First-principles data

Formula	Symmetry	Method	Polycrystalline shear modulus G [GPa]	Aggregate Young's modulus [GPa]	Poisson coefficient ν in the isotropic approximation	Single-crystal elastic constant C11 [GPa]	Single-crystal elastic constant C12 [GPa]	Single-crystal elastic constant C13 [GPa]	expt.
Mg10Si3O14(OH)4	Pnn2, no. 34	HSE06+D3	105	259	0.232	299	76.1	100	Mg10Si3O14(OH)4 (superhydrous B, Pnnm): shear modulus 96.99 GPa (Hill average of single-crystal elastic constants), Poisson's ratio 0.24 (Hill average of single-crystal elastic constants)
NdPO4	P21/c	BEEF-vdW	54.6	140	0.284	235	65.3	69.0	shear modulus 63 GPa (polycrystal), Young's modulus 157 GPa (polycrystal)
magnetite (Fe3O4)	Fd-3m	vdW-DF2	51.2	138	0.350	209	126	126	shear modulus 60.3 GPa (magnetite, inverse spinel, single crystal, Voigt-Reuss-Hill average from single-crystal constants, GHz ultrasonic interferometry), Young's modulus 230 GPa (cubic, polycrystal, 293 K, isotropic average from single-crystal data), Poisson's ratio 0.26 (magnetite), C11 275 GPa (magnetite, spinel, single crystal, 298 K), C12 106 GPa (magnetite, single crystal, 298 K)
HgIn2Te4	I-42m	revPBE+D3	15.4	39.8	0.289	44.4	29.4	23.8	C11 43.1 GPa (defect stannite, single crystal, 77 K or room temperature, ultrasonic pulse superposition), C12 25.4 GPa (defect stannite, single crystal, 77 K, ultrasonic), C13 21.8 GPa (defect stannite, single crystal, 77 K, ultrasonic)